Calculated properties

ilmenite CdSnO3 in R-3 | GGA-PBE | E_f -1.42 eV/atom
alpha-GeSe in Pnma | GGA-PBEsol (remark: doubtful: it includes the strain energy of another functional's geometry) | E_f -0.23 eV/atom [lab value: formation enthalpy = -50.3 kJ/mol (298.15 K, fluorine combustion calorimetry)]
ThP2 in Pnma | r²SCAN | E_f -1.24 eV/atom
Y2Sc3N5 in C2/m | PET-MAD-S 1.6 (machine-learned potential) | E_f -2.08 eV/atom
ferroelectric LiNbO3 | GGA-PBE (remark: doubtful: it includes the strain energy of another functional's geometry) | E_f -2.52 eV/atom [lab value: formation enthalpy = -1338 kJ/mol]
CuSe in Pmmn | PBE+D3(BJ) | E_f -0.02 eV/atom [lab value: CuSe (P63/mmc): formation enthalpy = -39.6 kJ/mol (at 298 K, by calorimetry)]
TaW3Ge4Si4 in Cm | GGA-PBEsol | E_f -0.27 eV/atom
MnFe2Co2 in C2/m | GGA-PBE | E_f 0.02 eV/atom
LaIr2As2 in P4/nmm | PET-OMAD-S (machine-learned potential) | E_f -0.76 eV/atom
Ga3As2Bi in I-4m2 | LDA (remark: doubtful: it includes the strain energy of another functional's geometry) | E_f -0.13 eV/atom
Ta3Nb2VN6 in P31m | GGA-PBE | E_f -1.15 eV/atom
Hf2S3Se in Cm, 2D sheet, 1 layer thick | LDA (remark: doubtful: it includes the strain energy of another functional's geometry) | E_f -1.62 eV/atom
HfZrN in Pmn21 | r²SCAN (remark: doubtful: it includes the strain energy of another functional's geometry) | E_f -1.37 eV/atom
In4Ga2P3Sb3 in Pmm2 | GGA-PBEsol | E_f -0.11 eV/atom
In5Al3AsPSb6 in Pm | GGA-PBEsol | E_f -0.11 eV/atom
Sc2GeSiO7 in Cm | MACE-MPA-0+D3(BJ) (machine-learned potential) | E_f -3.08 eV/atom
TiZrC2 in P4/mmm | r²SCAN+D3(BJ)-ATM | E_f -0.97 eV/atom
Ta3NbS8 in P-3m1, 2D sheet, 1 layer thick | optB88-vdW (remark: doubtful: it includes the strain energy of another functional's geometry) | E_f -1.19 eV/atom
CoCu3 in C2/c | GGA-PBE (remark: doubtful: it includes the strain energy of another functional's geometry) | E_f 0.13 eV/atom
Cd2HgCl6 in C2/m | PBE+D3(BJ) | E_f -1.01 eV/atom
Y3Sb2P in Immm | MACE-MPA-0 (machine-learned potential) | E_f -1.28 eV/atom
YFe3 in R-3m | r²SCAN (remark: doubtful: it includes the strain energy of another functional's geometry) | E_f 0.01 eV/atom
BiSbSe2Te in R3m, sheet, 1 layer | PBE+D3(BJ) | E_f -0.17 eV/atom
MgZn3O4 in Amm2 | GGA-PBE | E_f -1.72 eV/atom